Q: What does SevenNet-0 (machine-learned potential) give for HfNbIr2O8 (C2/m) (+2% uniaxial strain along [001])?
A: The average volume per atom is 11.9 Å³ per atom.

Q: What does r2SCAN+rVV10 give for MgCdCu2O4 (P4mm) (at 5 GPa)?
A: The relative volume change is -9.761 %.

Q: What does PBEsol give for Ba2YCu3O8 (P4/mmm) (+1.5% biaxial strain in the (100) plane)?
A: The computed band gap Eg is 0.00 eV.

Task: estimate the PBEsol result for ScAlAs2 (Pnma).
Answer: DOS near EF (about ±0.4 eV) 0.200 states/eV per atom and E − E(P4/mmm) 16.60 meV/atom

Q: What does PBE give for Na2MoCl3Br3 (R3m)?
A: The total magnetic moment per atom is 0.22 μB per atom.

Task: estimate the PBE result for wurtzite cadmium sulphide (P6_3mc).
Answer: min. optical phonon freq. at Γ (imag. as negative) 43.47 cm⁻¹

Task: estimate the PBE result for Hf3Bi2S3 (P-62m) (remark: doubtful: it includes the strain energy of another functional's geometry).
Answer: ΔHf -0.80 eV/atom

Q: What does PBE give for a sheet of Mo2S3Se (remark: doubtful)?
A: The CBM depth below vacuum is 3.94 eV.

Task: estimate the SevenNet-0 (machine-learned potential) result for Ti2GeSi3 (C2).
Answer: average volume per atom 14.7 Å³ per atom

Q: What does r2SCAN give for Cd4CBr4 (I4/mmm)?
A: The computed smallest direct gap is 0.697 eV.

Q: What does PBE give for Ti5NbN6 (P-3m1)?
A: The average volume per atom is 9.8 Å³ per atom.

Task: estimate the vdW-DF2 result for B1 zirconium mononitride.
Answer: DOS near EF (about ±0.2 eV) 0.372 states/eV per atom and average Fermi velocity 9.364 10⁵ m/s

Q: What does HSE06 give for Cr2Te3 (R-3) (+1.2% uniaxial strain along [0001])?
A: The total magnetic moment per atom is 0.02 μB per atom.
When unstrained CrTe1.5 (alloy, P-31c) is measured, the saturation moment per atom is 0.72 μB (5 K, magnetisation isotherm).

Q: What does PBE give for Ti2TaCo3Ge3 (Amm2)?
A: The ρ is 8.918 g/cm3, the average nearest-neighbor distance ⟨dNN⟩ is 2.465 Å, the lattice constant a is 3.727 Å, the b is 10.77 Å, the length of lattice vector c is 6.229 Å and the Co-site bond distance averaged over the first neighbor shell is 2.647 Å.

Task: estimate the SevenNet-0 (machine-learned potential) result for Al2InGaO6 (R3) (+2% biaxial strain in the (0001) plane).
Answer: average volume per atom 10.2 Å³ per atom

Q: What does PBE+D3(BJ) give for P4S3Se3 (Cm) (-2.4% biaxial strain in the (001) plane)?
A: The lattice constant a is 12.49 Å, the b is 3.397 Å, the length of lattice vector c is 9.023 Å, the ρ is 3.967 g/cm3, the average nearest-neighbor distance ⟨dNN⟩ is 2.298 Å and the shortest Se nearest-neighbour distance is 2.327 Å.

Q: What does rev-vdW-DF2 give for Na4Br3Cl (Pm-3m) (at 2 GPa)?
A: The harmonic average of the effective mass of holes over crystal directions is 0.957 m_0.

Task: estimate the LAK result for AgInSeS (I212121).
Answer: average volume per atom 27.8 Å³ per atom

Q: What does PBEsol give for CdZnS2 (P3m1) (+0.5% biaxial strain in the (0001) plane)?
A: The harmonic average of the effective mass of holes over crystal directions is 0.401 m_0, the E(ε) − E(0) is 0.281 meV/atom and the avg. in-plane stress (+ = tension) is 0.567 GPa.

Task: estimate the PBE+D3(BJ) result for CdZnO2 (P3m1) (+2.4% biaxial strain in the (0001) plane).
Answer: min. optical phonon freq. at Γ (imag. as negative) 66.00 cm⁻¹

Q: What does PBEsol give for W2TiIrO8 (Cmm2)?
A: The DOS near EF (about ±0.4 eV) is 0.355 states/eV per atom.

Q: What does HSE06@PBE give for BePdF6 (R-3) (-3.6% biaxial strain in the (0001) plane)?
A: The computed band gap Eg is 3.73 eV.

Q: What does r2SCAN give for YGa3N4 (Cmmm)?
A: The ΔHf is -0.51 eV/atom.

Q: What does PBE give for NbWO4 (Cmmm) (-1.6% uniaxial strain along [100])?
A: The lattice constant a is 6.925 Å, the b is 7.093 Å, the length of lattice vector c is 2.819 Å, the ρ is 8.171 g/cm3, the average nearest-neighbor distance ⟨dNN⟩ is 2.000 Å and the shortest Nb nearest-neighbour distance is 2.048 Å.

Q: What does GW (G0W0@PBE) give for diamond (carbon)?
A: The computed band gap Eg is 5.49 eV.
Measurements on it find a band gap of 5.6 eV (diamond, 0 K).

Task: estimate the PBEsol result for Pb2Si4CGe5 (P3m1).
Answer: ρ 6.031 g/cm3, average nearest-neighbor distance ⟨dNN⟩ 2.389 Å, lattice constant a 3.389 Å, length of lattice vector c 24.97 Å and Pb-site bond distance averaged over the first neighbor shell 3.023 Å

Task: estimate the PBEsol result for an atomically thin sheet of zirconium nitride bromide (ZrNBr) (+1% biaxial strain in its plane).
Answer: computed band gap Eg 1.62 eV

Task: estimate the PBEsol result for TiNb (R-3m).
Answer: DOS near EF (about ±0.2 eV) 1.636 states/eV per atom and average Fermi velocity 3.913 10⁵ m/s

Task: estimate the PBE result for Ag2B (P42/mnm).
Answer: DOS near EF (about ±0.2 eV) 0.370 states/eV per atom

Q: What does WC give for YCd3 (Fm-3m)?
A: The DOS near EF (about ±0.2 eV) is 0.325 states/eV per atom and the average Fermi velocity is 8.172 10⁵ m/s.

Q: What does optB88-vdW give for PdPtTe2 (R3m)?
A: The computed band gap Eg is 0.00 eV.

Task: estimate the rev-vdW-DF2 result for zirconium fluoride (ZrF4) (P2/c) (remark: doubtful: it relaxed to a cell whose proportions differ from the given one's by over 8%).
Answer: harmonic average of the effective mass of holes over crystal directions 2.939 m_0